crystal  symmetry  case  experiment  theory  remark  result
ordered Ba0.875Ca0.125  No. 229  -  -  r²SCAN  -  formation energy 0.01 eV/atom
SrMg4Sn3  No. 123  -  -  r²SCAN  -  mean atomic volume 27.2 Å3/atom
MgTlIn2  P4/mmm  -  -  GGA-PBEsol  -  mean atomic volume 24.6 Å3/atom
PtSiSb  No. 14  -  -  r²SCAN  -  calculated bandgap 0.18 eV
LiUNbO6  No. 14  -  -  r²SCAN  -  shear elastic modulus 55 GPa; Young's modulus of elasticity 140 GPa
GaO  Imm2  -  -  r²SCAN  -  calculated direct gap E_g^dir 2.10 eV
LuPdIn  P-62m  -  -  r²SCAN  -  mean absorption cross section per unit volume of a small sphere in water at wavelengths from 700 to 1350 nm 5.7 μm² per μm³; mean absorption cross section per unit volume of a small sphere in water at wavelengths from 400 to 700 nm 18.6 μm² per μm³
CsTeSe  No. 8  -  -  HSE  -  calculated direct gap E_g^dir 2.11 eV
TlI-type SnS  -  -  SnS (Pnma): electronic permittivity 14 (single crystal, along c, 300 K, oscillator fit to polarised far-infrared reflectivity)  HSE06, on the structure from r2SCAN+rVV10  -  high-frequency dielectric constant (HSE06) 15.38
KGeCl3  R-3  -  -  r2SCAN+rVV10  -  calculated direct gap E_g^dir 4.00 eV
LiSrAs  No. 187  -  -  r²SCAN  -  crystallographic density D_x 3.89 g cm⁻³; formation energy with respect to competing phases 90 meV per atom; cohesive energy 3.20 eV/atom
ZrCuH3  No. 63  -  -  r²SCAN  -  crystallographic density D_x 6.43 g cm⁻³; formation energy with respect to competing phases 27 meV per atom; cohesive energy 3.67 eV/atom; N(E_F) 0.14 per eV per atom
Ca2MgN  No. 194  -  -  r²SCAN  -  calculated bandgap 0.00 eV
La2Os2I  No. 187  -  -  r2SCAN+rVV10  -  formation energy -0.66 eV/atom
NaBaRhH6  No. 216  -  -  r²SCAN  -  net magnetic moment μ 0.00 μB/atom
NiSiSe  No. 29  -  -  GGA-PBEsol  -  mean atomic volume 14.9 Å3/atom
Bi4O7  No. 62  start: r²SCAN  Bi4O7 (P-1): band gap 1.82 eV (powder, UV-vis diffuse reflectance)  G₀W₀@r2SCAN  -  minimum direct G0W0 band gap (r2SCAN starting point) 1.79 eV; energy difference between the lowest direct and fundamental quasiparticle gaps (G₀W₀, r²SCAN starting point) 0.00 eV
BaIrN  No. 123  -  -  PBE+D3  -  minimum plasma frequency over all directions 2.06 eV; largest principal plasma frequency 8.98 eV; root-mean-square Fermi speed ⟨v_F²⟩^(1/2) 8.86 10⁵ m/s; ρ_0λ 15.1 10⁻¹⁶ Ω m²; product of bulk resistivity and mean free path along the most favourable axis 5.8 10⁻¹⁶ Ω m²; ρλ figure of merit along the least favorable axis 73.5 10⁻¹⁶ Ω m²
K8Li6Be6GeF30  No. 200  -  -  r2SCAN+rVV10  without LO-TO splitting  highest optical phonon frequency at Γ 894 cm⁻¹
W2O5Cl2  Cmm2  -  -  r2SCAN+U+rVV10  -  net magnetic moment μ 0.00 μB/atom
K3Sc2V3O12  Ia-3d  -  -  r²SCAN  without LO-TO splitting  highest optical phonon frequency at Γ 932 cm⁻¹
HfCu2Si2  No. 139  -  -  r²SCAN  -  formation energy -0.40 eV/atom
Mg3Hg2In  No. 51  -  -  r2SCAN, for the best-conducting or the mean polarisation  -  lowest plasmon energy (best-conducting or mean polarization) 10.24 eV
ThOsZn  Imma  -  -  r2SCAN+rVV10  -  net magnetic moment μ 0.00 μB/atom
PaPtP  No. 156  -  -  r²SCAN  -  net magnetic moment μ 0.00 μB/atom
BaZnO2  C2/c  -  -  r²SCAN  -  formation energy -2.07 eV/atom
BeHI  No. 36  -  -  r2SCAN+rVV10  -  calculated direct gap E_g^dir 4.62 eV
NiAs-type MnSe  No. 194  -  -  r²SCAN  -  highest magnetic moment on any atom 4.33 μB; saturation magnetisation μ_0M_s 0.00 T; energy change from FM to the most stable non-FM ordering -179 meV per magnetic atom
Mg3BN3  No. 187  -  -  HSE  -  calculated direct gap E_g^dir 2.57 eV
ordered PdIn0.8Ga0.2  No. 123  -  -  r²SCAN  -  hyperbolic bandwidth 0.00 eV; C* value in CIELAB colour space 5; lightness index L* 74; red–green coordinate a* 3; b* 4; smallest principal value of ħω_p 6.43 eV
Sr2VO4(OH)  P21/c  -  -  r²SCAN  -  mean atomic volume 14.0 Å3/atom
LiGaO2  No. 26  -  LiGaO2 (Pna21): volume 10.75 Å³/atom (diffraction)  HSE  -  mean atomic volume 10.7 Å3/atom